Computed values

formula; symmetry; system; functional; result; experiment
tetragonal Al1 In1 La2 O2 Sr4; I4/mmm; on the lattice of Ca4La2AlInO2; HISS; density of states within about 0.2 eV of the Fermi level 0.121 states/eV per atom; -
Ti2HfNi; P4/mmm; -; DFT (PBEsol); "density of states within about 0.2 eV of the Fermi level 0.964 states/eV per atom; mean Fermi velocity 2.684 10⁵ m/s; shear modulus (Hill average) 61.05 GPa; Young's modulus (Hill average) 159.3 GPa; elastic constant C11 230.4 GPa; elastic constant C12 83.86 GPa"; -
tetragonal Lu3 Mg1 Y2; P4/mmm; on the lattice of MgLa3Y2; DFT (PBEsol); density of states within about 0.2 eV of the Fermi level 1.581 states/eV per atom; -
tetragonal Al1 Ge1 Mn2; I4mm; -; HSE06 hybrid DFT; "density of states within about 0.2 eV of the Fermi level 0.242 states/eV per atom; mean Fermi velocity 3.675 10⁵ m/s"; -
trigonal Hf1 Pb1 S3 Te1; P3m1; -; rVV10; "density of states within about 0.2 eV of the Fermi level 0.422 states/eV per atom; shear modulus (Hill average) 10.01 GPa; Young's modulus (Hill average) 27.21 GPa; elastic constant C11 77.69 GPa; elastic constant C12 36.56 GPa; elastic constant C13 13.50 GPa"; -
Ni2CuAl; I-4m2; -; BLYP; "density of states within about 0.2 eV of the Fermi level 0.563 states/eV per atom; mean Fermi velocity 4.565 10⁵ m/s"; -
tetragonal Ca1 Cu1 La2 Sr1; P4/mmm; -; HSE06 hybrid DFT; density of states within about 0.2 eV of the Fermi level 1.416 states/eV per atom; -
ZnAgCu; P3m1; -; AM05; "density of states within about 0.2 eV of the Fermi level 0.269 states/eV per atom; mean Fermi velocity 11.00 10⁵ m/s"; -
orthorhombic Fe2 O5 Sr3; Immm; at 2 GPa; vdW-DF-C09; "density of states within about 0.2 eV of the Fermi level 0.534 states/eV per atom; spin polarisation near the Fermi level -62.24 %; largest spin moment on one atom 2.720 μB"; Fe2 O5 Sr3 (Immm): ordered moment = 2.76 μB (for Fe, at 1.4 K, by neutron diffraction, on a powder)
hexagonal Ba1 In1 Ni1; P6_3/mmc; -; N12; density of states within about 0.2 eV of the Fermi level 0.778 states/eV per atom; -
monoclinic Co2 Ni2 Pd1; C2/m; -; r2SCAN meta-GGA; "density of states within about 0.2 eV of the Fermi level 0.922 states/eV per atom; spin polarisation near the Fermi level -71.26 %; shear modulus (Hill average) 81.60 GPa; Young's modulus (Hill average) 215.3 GPa; largest spin moment on one atom 2.081 μB; Poisson's ratio (Hill average) 0.320"; -
tetragonal Al1 Co2 Ge1; P4/mmm; on the lattice of Co2AlSi; GAM; "density of states within about 0.2 eV of the Fermi level 0.314 states/eV per atom; mean Fermi velocity 5.395 10⁵ m/s; spin polarisation near the Fermi level 38.57 %; largest spin moment on one atom 0.654 μB"; -
cubic Au1 In1 Ni1; F-43m; -; DFT-LDA; "density of states within about 0.2 eV of the Fermi level 0.635 states/eV per atom; mean Fermi velocity 6.595 10⁵ m/s"; -
yuanjiangite (AuSn); -; +3% uniaxial strain along [1-100]; DFT (PBEsol); "density of states within about 0.2 eV of the Fermi level 0.337 states/eV per atom; mean Fermi velocity 11.18 10⁵ m/s; energy relative to the unstrained cell 2.742 meV/atom; uniaxial stress, positive in tension 1.322 GPa"; -
cubic C4 Nb3 Ti1; Pm-3m; on the lattice of Nb3CrC4; SCAN+rVV10; density of states within about 0.2 eV of the Fermi level 0.309 states/eV per atom; -
monoclinic Ge3 Si1 Ti2; Cm; -; SCAN; density of states within about 0.2 eV of the Fermi level 0.512 states/eV per atom; -
cubic Mo1 Nb1 Ti2; Fm-3m; -; DFT (PBEsol); "density of states within about 0.2 eV of the Fermi level 1.797 states/eV per atom; mean Fermi velocity 4.003 10⁵ m/s; Drude plasma energy (mean over directions) 7.872 eV; resistivity times mean free path, ρλ (mean over directions) 3.891 10⁻¹⁶ Ω m²"; -
orthorhombic C1 Hf2 N2 Ti1; Imm2; -; DFT (PBEsol); "density of states within about 0.2 eV of the Fermi level 0.313 states/eV per atom; shear modulus (Hill average) 185.3 GPa; Young's modulus (Hill average) 452.1 GPa; Drude plasma energy (mean over directions) 6.320 eV; resistivity times mean free path, ρλ (mean over directions) 9.296 10⁻¹⁶ Ω m²; Poisson's ratio (Hill average) 0.220"; -
tetragonal Ni2 Pd1 Pt1; P4/mmm; -; SCAN; "density of states within about 0.2 eV of the Fermi level 0.987 states/eV per atom; mean Fermi velocity 3.696 10⁵ m/s; spin polarisation near the Fermi level -62.32 %; largest spin moment on one atom 0.997 μB"; -
WGe2; I4/mmm; -; r2SCAN+rVV10; "density of states within about 0.2 eV of the Fermi level 0.195 states/eV per atom; mean Fermi velocity 4.663 10⁵ m/s"; -
trigonal Cd2 Rh3 Sb1; P-3m1; -; DFT (PBEsol); density of states within about 0.2 eV of the Fermi level 0.658 states/eV per atom; -
tetragonal Co1 Mo2 Ti3; P4/mmm; -; r2SCAN meta-GGA; "density of states within about 0.2 eV of the Fermi level 1.016 states/eV per atom; spin polarisation near the Fermi level 5.51 %; largest spin moment on one atom 1.246 μB"; -
Zr2GaN; R-3m; -; r2SCAN+D3(BJ)-ATM; "density of states within about 0.2 eV of the Fermi level 0.368 states/eV per atom; mean Fermi velocity 4.992 10⁵ m/s"; -
orthorhombic Ge2 Sc1 Y1; Amm2; -; HSE06 hybrid DFT; "density of states within about 0.2 eV of the Fermi level 0.398 states/eV per atom; mean Fermi velocity 5.792 10⁵ m/s; shear modulus (Hill average) 61.51 GPa; Young's modulus (Hill average) 150.5 GPa; Poisson's ratio (Hill average) 0.223; longitudinal speed of sound in a polycrystal 5.580 km/s"; -